formula; symmetry; case; theory; remark; result; measured
SrCaMgPSb; Cmc2₁, No. 36; neutral strontium vacancy, supercell size: 30 atoms, reference: pure elements; r2SCAN meta-GGA; -; formation energy 4.7 eV; -
InAlTe₃; Cc, No. 9; (010)-oriented surface, 19.3 Å thick; DFT (PBEsol); -; ionization energy 5.0 eV; -
Sr2RhCoSi2; P-4m2; neutral Co vacancy, 24-atom cell; HSE06 hybrid DFT; -; density of states within about 0.4 eV of the Fermi level 0.494 states/eV per atom; -
SrMgAuAg; R3m, No. 160; -; r²SCAN+SOC; -; calculated band gap 0.0 eV; -
wolframite-type magnesium molybdate; -; (010)-oriented surface, 11.4 Å thick; HISS; -; calculated smallest direct gap 5.052 eV; bulk MgMoO4 (C2/m): band gap = 4.97 eV (single crystal, optical absorption edge)
Fe₆GaSi; P4/mmm, No. 123; -; HSE06 hybrid DFT; -; "density of states within about 0.4 eV of the Fermi level 0.393 states/eV per atom; spin polarisation near the Fermi level -39.50 %; largest spin moment on one atom 2.871 μB"; -
SnGe₂Si₅; Pmm2, No. 25; neutral silicon vacancy (next to 2 Ge and 2 Si), supercell size: 32 atoms, reference: pure elements; r2SCAN meta-GGA; -; formation energy 3.1 eV; -
In₅Ga₃TeSe₇; P3m1, No. 156; neutral tellurium on the gallium site (site 2 of 3), 48-atom supercell; r²SCAN+D3(BJ); -; "mean outward shift of the defect site's first shell of neighbours 0.369 Å; largest shift of a host atom 0.588 Å"; -
TaSn; P213; -; optB88-vdW; -; volume 21 Å³ per atom; -
MgNiO₃; R-3, No. 148; (0001)-oriented surface, 18.0 Å thick; rVV10; doubtful: it includes the strain energy of another functional's geometry; surface energy 1.3 J/m²; -
V₅P₃N; P6₃/mcm, No. 193; -; r2SCAN meta-GGA; -; density of states within about 0.4 eV of the Fermi level 0.786 states/eV per atom; -
Ti₃Fe₂Pd; P4/mmm, No. 123; (110)-oriented surface, 8.1 Å thick; DFT (PBEsol); -; density of states within about 0.2 eV of the Fermi level 0.817 states/eV per atom; -
Mn2Fe3Pt2Ni3; P4mm; (110) surface, 3.7 Å film; r2SCAN meta-GGA; not the ground state; "mean distance to the nearest neighbour 2.468 Å; distance between the film's outermost nuclei 2.239 Å; shortest distance between two atoms 2.333 Å"; -
V₂CSn MAX phase; -; -; DFT (PBEsol); -; volume 13 Å³ per atom; -
SrCaGe; P-62m; (10-10) surface, 20.8 Å film; AM05; doubtful: it includes the strain energy of another functional's geometry; surface energy 0.8 J/m²; -
LaCoSb₂; P4/nmm, No. 129; (100)-oriented surface, 4.3 Å thick; DFT (PBEsol); -; ionization energy 4.2 eV; -
AuAgIn₄; P4/mmm, No. 123; (101)-oriented surface, 7.6 Å thick; DFT-LDA; -; density of states within about 0.2 eV of the Fermi level 0.456 states/eV per atom; -
Ca5GaGe2; I4/mcm; In substituting for Ga, 1 in 4; DFT-LDA; doubtful: it includes the strain energy of another functional's geometry; substitution energy -0.3 eV; -
LaAgCdP₂; P3m1, No. 156; nickel substituting for silver, site fraction 1/9; r²SCAN+rVV10; -; substitution energy 0.4 eV; -
Ag₂AlAsS₄; P1, No. 1; phosphorus substituting for arsenic, site fraction 1/4; evGW0@PBEsol; doubtful: the cells may differ in a second way, such as a distortion that only some of them made, so their differences needn't come from the stated change; "calculated widest gap near the Fermi level 2.098 eV; calculated gap between filled and empty levels 2.098 eV"; -
Mg6RhAg; I4/mmm; (100) surface, 9.1 Å film; rev-vdW-DF2; doubtful: it includes the strain energy of another functional's geometry; surface energy 1.0 J/m²; -
PdPt₃Ge₂; Pmc2₁, No. 26; -; r2SCAN meta-GGA; -; density of states within about 0.4 eV of the Fermi level 0.190 states/eV per atom; -
InGa₆P₃As₄; P1, No. 1; neutral gallium vacancy (site 3 of 6), supercell size: 28 atoms, reference: pure elements; PET-OMat-S (machine-learned potential); -; formation energy 3.2 eV; -
PdNb2Se6; C2/m; neutral Pd-on-Se antisite (site 1 of 3), 45-atom cell; r²SCAN+D3(BJ); -; "mean outward shift of the defect site's first shell of neighbours 0.035 Å; largest shift of a host atom 0.084 Å"; -